Computed values

[r²SCAN+SOC] tetragonal Pt₃TaCa₂Ge₄ (space group P4̄m2), neutral platinum vacancy defect (8-fold site), cell size N_atoms = 30: DOS within ~0.4 eV of EF = 0.407 states/eV per atom
[r²SCAN] monoclinic BiSb₃Te₆ (space group P2₁/m): calculated VBM–CBM gap = 0.37 eV [measured: BiSb3Te6 (alloy, R-3m): band gap = 0.17 eV (FTIR absorption edge)]